Calculated properties

* gallium antimonide (GaSb) (P4/mmm, no. 123), on the lattice of AlSb: DFT-r2SCAN N(E) within ~0.2 eV of E_F 0.507 states/eV per atom, mean Fermi speed 13.15 10⁵ m/s
* SnPbLi2S5 (P3m1, no. 156): rev-vdW-DF2 E_f -0.6 eV/atom
* wurtzite InN (P63mc), +0.75% biaxial strain in the (10-10) plane: PET-OMat-S (machine-learned potential) cell volume per atom 16 Å³ per atom [lab value: unstrained InN (P63mc): volume 15.39 Å³/atom (diffraction)]
* PtHfS4 (P2/m, no. 10): HSE06@PBE calculated E_g (direct) 1.837 eV
* WHf4C5 (R-3m, no. 166), -1% biaxial strain in the (0001) plane: DFT-PBEsol a-axis length 3.181 Å, cell length c 39.67 Å, ρ 13.73 g/cm³, nearest-neighbor distance averaged over all atoms 2.249 Å, minimum first-shell distance around Hf 2.267 Å, first-shell Hf bond distance (max.) 2.291 Å
* V3AlO6 (Pm, no. 6): DFT-PBE net spin moment 0.5 μ_B/atom
* AsAlO3 (R3m, no. 160), at 1.5 GPa: PW91 hole effective mass (harmonic mean over directions) 1.443 m_0
* SnSi5C6 (P3m1, no. 156), +3% uniaxial strain along [11-20]: DFT-PBE average electron effective mass 0.39 m_0